First-principles data

Within mBJ, LuScCu2O2Se2 (P4mm) is found to have an onset of strong absorption (10 per μm) of 2.371 eV, a reflectance at 589 nm of 27.16 %, a refractive index at 589 nm of 3.176, an extinction coefficient at 589 nm of 0.029, a refractive index at 193 nm of 2.509 and an extinction coefficient at 193 nm of 1.823.
Experiment gives RuTi (Pm-3m) a formation enthalpy of -154 kJ/mol (calorimetry). CsCl-type RuTi was studied in DFT-PBEsol, where its formation energy equals -0.76 eV/atom.
As measured, MoN (phase not stated) has a formation enthalpy of -70 kJ/mol. Within PET-OMat-S (machine-learned potential), δ-MoN (P63mc) is found to have a formation energy of -0.49 eV/atom.
Ca2SrAl2As4 (C2/m) was studied in DFT-PBEsol, where its density of states within about 0.2 eV of the Fermi level equals 0.026 states/eV per atom.
Within r2SCAN+D3(BJ), C15H7Cl2N4O2 (P21/c) is found to have an electron effective mass of 1.03 m_e.
GeSb2Te4 (R-3m) was studied in LDA (VWN), where its density of states within about 0.2 eV of the Fermi level equals 0.328 states/eV per atom.
Fe5ZrTi4 (P4/mmm) was studied in MACE-MPA-0 (machine-learned potential), where its lowest optical phonon at the zone centre (negative if imaginary) equals 63.69 cm⁻¹.
Within DFT-PBEsol, Zn3MgSe2Te2 (P3m1) is found to have an electron effective mass of 0.10 m_e.
monoclinic AlNbO4 (C2/m) (+1.6% uniaxial strain along [010]) was studied in AM05, where its electron effective mass equals 1.23 m_e.
ZnPbMg2Te4 (Pm) was studied in TM (remark: doubtful: it includes the strain energy of another functional's geometry), where its formation energy equals -0.49 eV/atom.
In the lab, unstrained USiS (P4/nmm) shows a volume of 19.59 Å³/atom (diffraction). USiS (P4/nmm) (under biaxial strain of +0.8% in the (001) plane) was studied in DFT (LDA), where its volume equals 17.9 Å³/atom.
Within HSE06+D3(BJ), C18H12N2Se2 (P-1) (at 4 GPa) is found to have a density of states within about 0.4 eV of the Fermi level of 0.045 states/eV per atom.